Calculated properties

* trigonal Sc$_2$Ge$_2$Te$_5$ (P$\bar{3}$m1), +1.5% biaxial strain in the (0001) plane: hybrid DFT (HSE06) calculated smallest direct gap 1.039 eV
* CaMnO3 (P63/mmc): DFT-LDA (remark: not the ground state) formation energy -2.56 eV/atom; vs measured: CaMnO3 (Pnma): formation enthalpy -1238 kJ/mol, or -2.566 eV/atom (powder)